C2H3AgN6O2 (P21/c): theory against experiment

Volume. Calculations give 9.69 Å³/atom with r²SCAN+rVV10. Measurements give 10.10 Å³/atom (100 K, diffraction).